DFT results

r2SCAN+rVV10 run on SrIn2S4 (Pnma) finished: enthalpy of formation = -1.31 eV/atom
r2SCAN meta-GGA run on Cu5Si2 (C2/m) finished: enthalpy of formation = 0.00 eV/atom
r2SCANh run on CuGeAsTe (#160) finished: enthalpy of formation = -0.07 eV/atom
r2SCAN meta-GGA run on Hf3BeN (#63) finished: enthalpy of formation = -0.92 eV/atom
r2SCAN+U run on MgMo2O4 (Fd-3m) finished: enthalpy of formation = -2.25 eV/atom
r2SCAN meta-GGA run on Cs2RbYCl6 (#225) finished: enthalpy of formation = -2.46 eV/atom
r2SCAN meta-GGA run on La2MgMoO6 (P-1) finished: enthalpy of formation = -3.13 eV/atom
DFT (PBEsol) run on Co4GaGe3 (R3) finished: enthalpy of formation = -0.30 eV/atom
HSE06+D3 run on VSCl (#12) finished: enthalpy of formation = -1.45 eV/atom
r2SCAN+rVV10 run on La4Se2Br3 (#164) finished: enthalpy of formation = -2.04 eV/atom
r2SCAN meta-GGA run on LaMn6Sn6 (P6/mmm) finished: enthalpy of formation = -0.19 eV/atom
r2SCAN meta-GGA run on CdAl4Sb4Te (#8), nonmagnetic calculation finished: enthalpy of formation = -0.28 eV/atom
r2SCAN+U+rVV10 run on K2Mn3I8 (#166) finished: enthalpy of formation = -1.07 eV/atom
r2SCAN+U run on Ba2HoCu2CoO7 (Pmmm) finished: enthalpy of formation = -2.20 eV/atom
r2SCAN meta-GGA run on Pt8Ga7Sn9 (#216), nonmagnetic calculation finished: enthalpy of formation = -0.53 eV/atom
r2SCAN meta-GGA run on Y3CoRh (#11) finished: enthalpy of formation = -0.41 eV/atom
r2SCAN+rVV10 run on In2SeS (R3m) finished: enthalpy of formation = -0.67 eV/atom
r2SCAN+rVV10 run on W18Se35S (#156) finished: enthalpy of formation = -0.62 eV/atom
r2SCAN+rVV10 run on Sc3ZrO6 (P21/m) finished: enthalpy of formation = -3.74 eV/atom
r2SCAN+rVV10 run on Sc4Al2N (#139) finished: enthalpy of formation = -0.80 eV/atom
r2SCAN meta-GGA run on Cs2LiPSe4 (#70) finished: enthalpy of formation = -1.07 eV/atom
r2SCAN+rVV10 run on KCaCl3 (#62) finished: enthalpy of formation = -2.63 eV/atom [measured: formation enthalpy = -2.5793 eV/atom (orthorhombic, 298 K)]
r2SCAN+rVV10 run on IrAsSe (#198) finished: enthalpy of formation = -0.62 eV/atom
r2SCAN+rVV10 run on HfZrAu2Ga2 (#187) finished: enthalpy of formation = -0.65 eV/atom
HSE06 hybrid DFT run on Cs2TiO3 (#63) finished: enthalpy of formation = -2.43 eV/atom
r2SCAN meta-GGA run on HfTaN (#156) finished: enthalpy of formation = -1.20 eV/atom
r2SCAN meta-GGA run on InSbSe (#62) finished: enthalpy of formation = -0.47 eV/atom
r2SCAN meta-GGA run on Ti2CuSb3 (#115) finished: enthalpy of formation = -0.33 eV/atom
r2SCAN meta-GGA run on pyrochlore La2Sn2O7 finished: enthalpy of formation = -2.81 eV/atom [measured: formation enthalpy = -3091 kJ/mol (drop solution calorimetry with the oxides' enthalpies)]
r2SCAN meta-GGA run on LiEuCu2As2 (#164) finished: enthalpy of formation = -0.75 eV/atom
r2SCAN meta-GGA run on ScInS3 (#109) finished: enthalpy of formation = -1.46 eV/atom
PBE0 run on CaLaAgF6 (#143) finished: enthalpy of formation = -3.55 eV/atom